| Compound | Space group | Case | experimental value | Method | Remark | Result |
|---|---|---|---|---|---|---|
| CoLuF5 | C2/c | - | - | PBEsol | - | largest single-site spin moment (m_max) 2.626 Bohr magnetons |
| MnCl3 | R-3 | - | - | HSE06 | - | largest single-site spin moment (m_max) 4.071 Bohr magnetons |
| RuCaO4 | I4_1/a | - | - | r2SCAN | not the ground state | largest single-site spin moment (m_max) 1.113 Bohr magnetons |
| CoPbS2 | P4/nmm | spins alternating (110) planes | - | r2SCAN | doubtful | largest single-site spin moment (m_max) 1.343 Bohr magnetons |
| IrNa2F6 | P-31m | - | - | MS-B86bl | - | largest single-site spin moment (m_max) 0.747 Bohr magnetons |
| NiWO4 | P2/c | at 8 GPa | NiWO4 (P2/c) at ambient pressure: ordered moment = 2.25 μB (single crystal, for Ni, single-crystal neutron diffraction) | PBEsol | - | largest single-site spin moment (m_max) 1.478 Bohr magnetons |
| MnCs2I6 | Fm-3m | - | - | HSE06 | - | largest single-site spin moment (m_max) 4.044 Bohr magnetons |
| H4MnNBr3 | P6_3 | - | - | PBEsol | not the ground state | largest single-site spin moment (m_max) 4.379 Bohr magnetons |
| TaFeBa2O6 | P4/mmm | +1.6% biaxial strain in the (001) plane | - | HSE12s | not the ground state | largest single-site spin moment (m_max) 4.347 Bohr magnetons |
| LaCrCl2F4 | I4/mmm | +2% biaxial strain in the (001) plane | - | LDA | - | largest single-site spin moment (m_max) 2.647 Bohr magnetons; magneto-crystalline anisotropy energy per atom (positive values indicate an easy axis) 0.005 meV/atom; E_MCA/V (easy axis positive) 0.035 MJ/m³; orbital magnetic moment of the most magnetic element -0.056 Bohr magnetons; strain energy 9.985 meV/atom; half-trace of the in-plane stress tensor (compression negative) 3.886 GPa |
| U2O2Cl5 | Cmmm | - | - | PBEsol | - | largest single-site spin moment (m_max) 1.555 Bohr magnetons |
| DySH | P-6m2 | - | - | SCAN+rVV10 | - | largest single-site spin moment (m_max) 4.932 Bohr magnetons |